## pyrite-type CdSe2 (space group Pa-3)
PET-OMat-S (machine-learned potential) results
average volume per atom: 25.8 Å^3/atom

## L12 MnPt3 (space group Pm-3m), (111) surface, 4.5 Å film
r2SCAN+rVV10 results
work function Φ: 5.18 eV

## half-Heusler IrMnSb (space group #216), neutral V_Ir defect, 24-atom supercell, referenced to the pure elements
RPBE results
remark: doubtful: it includes the strain energy of another functional's geometry
formation enthalpy: 0.66 eV

## tetragonal ZrWTe₈ (space group #89), (100) slab, t_film = 6.6 Å
PBE results
average nearest-neighbor distance ⟨d_NN⟩: 2.848 Å
film thickness measured between the outermost atomic centers: 4.386 Å
shortest interatomic distance: 2.831 Å

## rhombohedral BaTiO₃ (space group #160), La_Ba defect, -1% biaxial strain in the (0001) plane, 1/7 doping
PBE results
remark: doubtful
substitutional energy: -1.09 eV

## tetragonal MgCd₄S₄Te (space group #119), (100) slab, t_film = 4.3 Å
PBE results
electron affinity χ: 3.68 eV

## tetragonal Mg₂AgSn₂ (space group #141)
PBEsol results
DOS within ~0.2 eV of E_F: 0.417 states/eV per atom

## In3Ga3Se4Te2, sheet
PBE0@PBE results
VBM depth below vacuum: 6.37 eV

## hexagonal WMoS₂Se₂ (space group #187)
LDA results
calculated largest eigenvalue gap in the neighborhood of the Fermi level: 0.600 eV
calculated electronic gap between occupied and empty levels: 0.600 eV
expt.: WMoS2Se2 (alloy, P63/mmc): optical gap = 1.74 eV (nanostructure, UV-Vis absorbance)

## monoclinic Zn₂SSe (space group #8), (010) slab, t_film = 7.8 Å
LDA results
remark: doubtful: it includes the strain energy of another functional's geometry
specific surface energy: 0.59 J m⁻²

## In2AlSb3 (space group I-4m2), Pb substituting for Al, 1 in 5
r2SCAN+D3(BJ) results
remark: doubtful: it includes the strain energy of another functional's geometry
substitutional energy: 1.06 eV

## BiSbTe3 (space group P2/m)
r2SCAN+D3(BJ) results
cell parameter a: 7.522 Å
b-axis length: 4.333 Å
c lattice constant: 10.71 Å
density: 6.985 g/cm3
average nearest-neighbor distance ⟨d_NN⟩: 3.047 Å
∠(a, c) of the conventional cell: 103.6 °